Calculated properties

With hybrid DFT (HSE06), we obtain for Y$_2$TeSe$_2$ in Immm, #71 a calculated direct band gap of 2.61 eV, a volumetric mass density of 4.78 g/cc and an E$_{compound}$ − E$_{competing}$ phases of 12 meV/atom. Calculations on KSr$_2$ScSe$_4$ in P2/c, #13 with hybrid DFT (HSE06) yield a calculated direct band gap of 2.60 eV. Calculations on Cs$_3$SnF$_5$ in Cmc2$_1$, #36 with r2SCAN+rVV10 yield a calculated direct band gap of 3.97 eV. Calculations on Cu$_2$GeTe$_3$ in Cc, #9 with hybrid DFT (HSE06) yield a calculated direct band gap of 0.43 eV, a volumetric mass density of 5.95 g/cc and an E$_{compound}$ − E$_{competing}$ phases of -8 meV/atom. As measured, Cu2GeTe3 (phase not stated) has a density of 5.95 g/cm³ (300 K). Calculations on Lu$_2$CuSe$_3$Cl in P3m1, #156 with hybrid DFT (HSE06) yield a calculated direct band gap of 2.38 eV. Calculations on AcCuS$_2$ in Cmc2$_1$, #36 with hybrid DFT (HSE06) yield a calculated direct band gap of 1.01 eV. With r2SCAN+rVV10, we obtain for VO(OH)$_2$ in C2/c, #15 a calculated direct band gap of 1.27 eV. Calculations on SrCr2O3 in Cmmm with r2SCAN+rVV10 yield a calculated direct band gap of 1.36 eV. Calculations on Na$_3$TcO$_5$ in R-3m, #166 with DFT (r2SCAN) yield a calculated direct band gap of 0.34 eV. Calculations on HgAuSBr in Pnma, #62 with hybrid DFT (HSE06) yield a calculated direct band gap of 2.48 eV. Calculations on RbMgBr$_3$ in P6$_3$/mmc, #194 with hybrid DFT (HSE06) yield a calculated direct band gap of 5.23 eV. With DFT (r2SCAN), we obtain for LaPO$_4$ in Cmcm, #63 a calculated direct band gap of 5.46 eV. Measurements on LaPO4 (P21/c) find an optical gap of 8.0 eV (host exciton creation energy near 10 K). With hybrid DFT (HSE06), we obtain for Li$_3$SiBO$_5$ in P2$_1$, #4 a calculated direct band gap of 8.22 eV. Calculations on Te$_3$O$_8$ in C2, #5 with hybrid DFT (HSE06) yield a calculated direct band gap of 3.39 eV. Calculations on KAlP$_2$S$_6$ in P312, #149 with hybrid DFT (HSE06) yield a calculated direct band gap of 3.94 eV. With HSEsol, we obtain for Al2Te2Se in Imm2 a calculated direct band gap of 2.60 eV, a calculated fundamental gap including spin–orbit effects of 2.49 eV, a volumetric mass density of 4.39 g/cc and an E$_{compound}$ − E$_{competing}$ phases of 26 meV/atom. With hybrid DFT (HSE06), we obtain for LiCuS in F-43m a calculated direct band gap of 2.31 eV. With hybrid DFT (HSE06), we obtain for HfNBr in Pmmn, #59 a calculated direct band gap of 3.22 eV. With hybrid DFT (HSE06), we obtain for Au$_2$O(SO$_4$) in Cmme, #67 a calculated direct band gap of 1.64 eV. Calculations on K2MnTiSe4 in I-4 with DFT (r2SCAN) yield a calculated direct band gap of 1.47 eV. Calculations on Cd3TeO6 in R3 with hybrid DFT (HSE06) yield a calculated direct band gap of 2.35 eV. Calculations on KBaBi in P6$_3$/mmc, #194 with hybrid DFT (HSE06) yield a calculated direct band gap of 0.36 eV. Calculations on NaLi$_2$AlP$_2$ in I-42d, #122 with r2SCANh yield a calculated direct band gap of 2.50 eV and a volumetric mass density of 1.94 g/cc. Calculations on NaLuW$_2$O$_8$ in I-4m2, #119 with hybrid DFT (HSE06) yield a calculated direct band gap of 5.60 eV. Calculations on YP$_3$O$_9$ in C222$_1$, #20 with r2SCAN0 yield a calculated direct band gap of 8.87 eV, a volumetric mass density of 3.33 g/cc and an E$_{compound}$ − E$_{competing}$ phases of 11 meV/atom. With hybrid DFT (HSE06), we obtain for Cs$_2$NiAs$_2$ in Pnma, #62 a calculated direct band gap of 1.98 eV. With r2SCANh, we obtain for La$_2$BiH$_3$ in C2/m, #12 a calculated direct band gap of 1.33 eV, a volumetric mass density of 7.02 g/cc and an E$_{compound}$ − E$_{competing}$ phases of 13 meV/atom. With r2SCAN+D4, we obtain for Hg2AlCl4 in P-1 a calculated direct band gap of 2.21 eV. Calculations on CsTlAu$_2$Br$_6$ in I-4m2, #119 with HSEsol yield a calculated direct band gap of 1.01 eV, a calculated fundamental gap including spin–orbit effects of 0.96 eV, a volumetric mass density of 6.16 g/cc and an E$_{compound}$ − E$_{competing}$ phases of 22 meV/atom. With r2SCAN+rVV10, we obtain for Ag$_3$I$_2$Br in P-3m1, #164 a calculated direct band gap of 1.55 eV. Calculations on the sodium gold telluride Na3AuTe2 in R-3c with hybrid DFT (HSE06) yield a calculated direct band gap of 3.11 eV. Calculations on RaWO$_4$ in I4$_1$/a, #88 with hybrid DFT (HSE06) yield a calculated direct band gap of 6.43 eV.